Simulation summary

## NiMnGe2O6 [R-3]
r²SCAN+U results
E_f: -1.83 eV atom⁻¹

## Hf12O23 (11-1) surface [P1]
r2SCAN results
surface formation energy: 1.11 J/m^2

## Ta2WCu [P4/nmm]
r2SCAN results
modulus of rigidity (G): 68 GPa
Young's modulus of elasticity: 186 GPa

## B5C6N5 [Cm]
HSE06 with spin-orbit coupling results
computed E_gap: 0.00 eV

## LaCoSi [P213]
r2SCAN results
modulus of rigidity (G): 28 GPa
Young's modulus of elasticity: 76 GPa

## Li2Ga2TiGeO8 (100) surface [P212121]
r2SCAN results
surface formation energy: 0.93 J/m^2

## Dy2W3O12 [R-3c]
HSE06 results
remark: 4f levels left out
computed Eg (direct): 6.21 eV
computed electronic band gap Eg with SOC included: 6.12 eV

## HfPt6Sn [R-3m]
r2SCAN results
modulus of rigidity (G): 83 GPa
Young's modulus of elasticity: 222 GPa

## Cr2B9P13 [P3m1]
r2SCAN results
V/N: 12.4 Å³/atom

## Y2ZnSe4 [P63mc]
r2SCAN results
modulus of rigidity (G): 26 GPa
Young's modulus of elasticity: 67 GPa

## W2Te3Se [P3m1]
r²SCAN+rVV10 results
E_f: -0.19 eV atom⁻¹

## Si3AsN3 [P63mc]
HSE06 results
computed E_gap: 2.92 eV

## Lu3Ru4Ge13 [Pm-3n]
PBEsol results
density: 8.90 g/cm^3
N(EF): 0.45 per eV per atom

## HfMn2 [R-3m]
r2SCAN results
E_f: -0.15 eV atom⁻¹
expt.: HfMn2 (P63/mmc): formation enthalpy -61 kJ/mol (give or take 0.021, by direct synthesis calorimetry)

## HfZr2GeO8 [I-42m]
r2SCAN results
net magnetization: 0.00 μ_B/atom

## TiTaFe4Al2 (100) surface [P4/mmm]
r2SCAN results
surface formation energy: 2.37 J/m^2